trigonal Br2 Mg1 (P-3m1, trigonal)
functional: PBE
energy of formation: -1.51 eV per atom
measured: formation enthalpy = -123.7 kcal/mol, or -1.788 eV/atom (CdI2 type, 298 K)

monoclinic Ca3 O6 W1 (P21/c, monoclinic)
functional: r2SCAN, corrected for spin-orbit coupling
energy of formation: -3.05 eV per atom
measured: formation enthalpy = -2930 kJ/mol (298 K, thermochemical tables)

K3Ta2AsSe11 (Cc)
functional: RPBE
remark: it relaxed far from the starting structure
energy of formation: -0.69 eV per atom

zinc-blende GaP (F-43m)
functional: PBE+D3
energy of formation: -0.41 eV per atom
measured: formation enthalpy = -103 kJ/mol (from red phosphorus, at 298 K, by solution calorimetry in liquid tin)

joegoldsteinite (MnCr2S4)
functional: PBE+D3
remark: D3 may have made this false
energy of formation: -0.84 eV per atom

alpha-quartz-type GaAsO4
functional: HSE06
energy of formation: -1.58 eV per atom
measured: formation enthalpy = -240.6 kcal/mol, or -1.739 eV/atom (298 K)

monoclinic Ba2TiO4
functional: PBE
energy of formation: -3.03 eV per atom
measured: formation enthalpy = -2243 kJ/mol

spinel Co3O4
functional: r2SCAN+D4
energy of formation: -1.40 eV per atom
measured: formation enthalpy = -892 kJ/mol, or -1.32 eV/atom (298 K, thermochemical tables)

antiferroelectric orthorhombic NaNbO3 (Pbcm, orthorhombic)
functional: MS2
energy of formation: -2.57 eV per atom
measured: formation enthalpy = -1287 kJ/mol (orthorhombic, 298 K)

cubic Rb2TeBr6
functional: r2SCAN0
energy of formation: -1.20 eV per atom

monoclinic I6 Pb5 S2 (C2/m, monoclinic)
functional: HSE06+D3
energy of formation: -0.66 eV per atom

orthorhombic S3 Sn1 Zr1 (Pnma, orthorhombic)
functional: vdW-DF2
energy of formation: -1.28 eV per atom